Within PBE+D3(BJ), AlBN2 in P-3m1, no. 164 (under an applied pressure of 2 GPa) is found to have an electron effective mass of 0.68 electron masses.
Within MACE-MPA-0 (machine-learned potential), LaScSi2O7 in C2, no. 5 is found to have a lowest optical phonon at the zone centre (negative if imaginary) of 79.09 cm⁻¹.
Within SCAN, Na3InF6 in Fm-3m is found to have a calculated band gap of 5.60 eV.
CdSe in P63/mmc was studied in DFT-PBE, where its bulk modulus equals 47 GPa. Experiment gives CdSe (P63mc) a bulk modulus of 54 GPa (polycrystal, 298 K).
Within r2SCAN+D3(BJ), antifluorite Li2Te in Fm-3m, no. 225 (under an applied pressure of 1.5 GPa) is found to have a calculated band gap of 2.84 eV.
Within DFT-r2SCAN, KCaCO3F in P-6m2 (+2% biaxial strain in the (0001) plane, other dimensions held) is found to have a calculated band gap of 4.88 eV.
Within DFT-r2SCAN, GeZr2O6 in C222, no. 21 is found to have a calculated band gap of 5.02 eV.
Within DFT-r2SCAN, hexagonal K3Sb (under an applied pressure of 3 GPa) is found to have a lowest optical phonon at the zone centre (negative if imaginary) of 27.78 cm⁻¹.
Within PW91, WTa in Cmmm, no. 65 is found to have a volume of 17.0 Å³ per atom.
Within DFT-r2SCAN, tetragonal Ru2Ge3 is found to have a calculated smallest direct gap of 0.460 eV. Experimentally, it has a band gap of 0.34 eV (tetragonal (high-temperature), high-temperature phase, from resistivity, resistivity vs temperature).
Within WC, Mn2Mg2SeTe3 in P3m1, no. 156 (remark: not the ground state) is found to have a volume of 23.9 Å³ per atom.
MgGeO3 in C2/m, no. 12 was studied in HSE06@PBE, where its calculated band gap equals 4.45 eV. Experimentally, MgGeO3 (Pbca) has an optical gap of 5.68 eV (polycrystal, 295 K, diffuse reflectance).
Ga4SeS3 in P3m1, no. 156 (under biaxial strain of +1% in the (0001) plane) was studied in PET-OMat-S+D3(BJ) (machine-learned potential), where its energy relative to the unstrained cell equals 1.867 meV/atom and its mean in-plane stress, positive in tension equals 1.296 GPa.
Al2CuRh in P4/mmm, no. 123 was studied in DFT (LDA), where its volume equals 12.7 Å³ per atom.
rhombohedral TiBaO3 (under biaxial strain of +0.8% in the (10-10) plane) was studied in DFT-PBE (remark: doubtful), where its hole mass (harmonic mean over directions) equals 1.465 m_e.
Within DFT (LDA), Al3GaO6 in R3, no. 146 is found to have a volume of 8.6 Å³ per atom.
MgCaCl4 in P2/m, no. 10 was studied in SevenNet-0 (machine-learned potential) (remark: doubtful: it includes the strain energy of another functional's geometry), where its energy relative to the P-3m1 order equals -16.04 meV/atom.
Ge3Si3N8 in Pm, no. 6 (uniaxially strained by -1% along [001]) was studied in DFT-PBE, where its hole mass (harmonic mean over directions) equals 1.219 m_e.
TiMg4SiO8 in F-43m, no. 216 was studied in SCAN, where its calculated smallest direct gap equals 5.167 eV.
SnTeO5 in Amm2, no. 38 was studied in PET-OMat-S (machine-learned potential), where its volume equals 14.5 Å³ per atom.
Within DFT-PBEsol, In2GaAlN4 in Cm (+1.6% biaxial strain in the (001) plane) is found to have a lattice constant a of 12.53 Å, a lattice constant b of 3.380 Å, a lattice constant c of 11.53 Å, a density of 5.971 g/cm³, a mean distance to the nearest neighbour of 1.987 Å and a shortest distance from N to its first shell of neighbours of 1.883 Å.
Within DFT-PBE, SnCdO3 in C2/m, no. 12 (+2.4% uniaxial deformation along [010], cell otherwise fixed) is found to have a calculated band gap of 0.66 eV. In the lab, unstrained SnCdO3 (Pnma) shows a band gap of 3.0 eV (powder).
Within PET-OMat-S (machine-learned potential), MoAgCsS4 in F-43m, no. 216 is found to have a volume of 44.9 Å³ per atom.
NiNa2O2 in I4/mmm, no. 139 was studied in DFT-PBEsol (remark: not the ground state), where its lowest optical phonon at the zone centre (negative if imaginary) equals 136.2 cm⁻¹.